Simulation summary

We ran DFT-r2SCAN on HfNi7 (P-6m2) (+2.4% shear strain between [1-100] and [0001]) and found that its density of states within about 0.2 eV of the Fermi level is 1.316 states/eV per atom, its spin polarisation near the Fermi level is -71.92 % and its largest spin moment on one atom is 0.661 μB. When NiFe3O6 (Cmmm) is calculated with MS0 (remark: not the ground state), the density of states within about 0.2 eV of the Fermi level is 0.296 states/eV per atom, the spin polarisation near the Fermi level is -56.30 % and the largest spin moment on one atom is 2.740 μB. We ran revTPSS on ZrCo2As2 (P-3m1) (on the lattice of ZrCo2P2) and found that its density of states within about 0.2 eV of the Fermi level is 0.818 states/eV per atom. When FeS (P-6m2) is calculated with MS1 (remark: not the ground state), the density of states within about 0.2 eV of the Fermi level is 0.475 states/eV per atom, the mean Fermi velocity is 2.721 10⁵ m/s, the spin polarisation near the Fermi level is -27.92 % and the largest spin moment on one atom is 3.487 μB. As measured, FeS (P-62c) has an ordered moment of 3.21 μB (for Fe). We ran optB88-vdW on V6WSi (Pm-3) and found that its density of states within about 0.2 eV of the Fermi level is 0.835 states/eV per atom. We ran DFT-PBEsol on Zr4N5 (I4/m) (-0.8% biaxial strain in the (001) plane) and found that its density of states within about 0.2 eV of the Fermi level is 0.183 states/eV per atom, its energy relative to the unstrained cell is 2.212 meV/atom and its mean in-plane stress, positive in tension is -3.220 GPa. We ran SCAN on Bi2GeN (P63/mmc) (on the lattice of Sc2GeN) and found that its density of states within about 0.2 eV of the Fermi level is 0.398 states/eV per atom. We ran DFT (LDA) on TiIr2Al (Fm-3m) and found that its density of states within about 0.2 eV of the Fermi level is 1.250 states/eV per atom and its mean Fermi velocity is 2.077 10⁵ m/s. We ran DFT (LDA) on CaHgGe (P63mc) and found that its density of states within about 0.2 eV of the Fermi level is 0.099 states/eV per atom and its energy relative to the P63/mmc structure is -59.76 meV/atom. When Zr3Ga3Al2 (Pmmm) is calculated with DFT-PBEsol, the density of states within about 0.2 eV of the Fermi level is 0.494 states/eV per atom, the shear modulus (Hill average) is 66.83 GPa, the Young's modulus (Hill average) is 166.2 GPa, the Poisson's ratio (Hill average) is 0.243, the longitudinal speed of sound in a polycrystal is 5.600 km/s and the transverse speed of sound in a polycrystal is 3.262 km/s. We ran r²SCAN+rVV10 on HfFePd6 (P4/mmm) (-1.6% biaxial strain in the (001) plane) and found that its density of states within about 0.2 eV of the Fermi level is 0.368 states/eV per atom, its spin polarisation near the Fermi level is -14.11 %, its largest spin moment on one atom is 3.651 μB, its orbital moment of the most magnetic element is 0.051 μB, its energy relative to the unstrained cell is 6.241 meV/atom and its mean in-plane stress, positive in tension is -4.221 GPa. We ran HSE12s on InSb (C2/m) and found that its density of states within about 0.2 eV of the Fermi level is 0.470 states/eV per atom and its mean Fermi velocity is 12.36 10⁵ m/s.